Q: What does MACE-MPA-0 (machine-learned potential) give for B2 CoAl (No. 221)?
A: The bulk modulus K is 190 GPa.
When it is measured, the bulk modulus is 162 GPa.

Q: What does DFT (PBEsol) give for Ti5Ge3 (No. 193) ((11-20)-plane biaxial strain: -3%, cell clamped out of plane)?
A: The density of electronic states g(E) within roughly 0.4 eV on either side of the Fermi level is 0.664 states/eV per atom and the average of the two in-plane principal stresses (tension taken as positive) is -11.57 GPa.

Task: estimate the PET-OMAD-S (machine-learned potential) result for Ag2InGaTe4 (Fmm2) (remark: without LO-TO splitting).
Answer: maximum zone-center phonon frequency (no LO-TO splitting) 204 1/cm

Task: estimate the PET-OMAD-S (machine-learned potential) result for VSi (No. 62).
Answer: formation energy per atom -0.51 eV per atom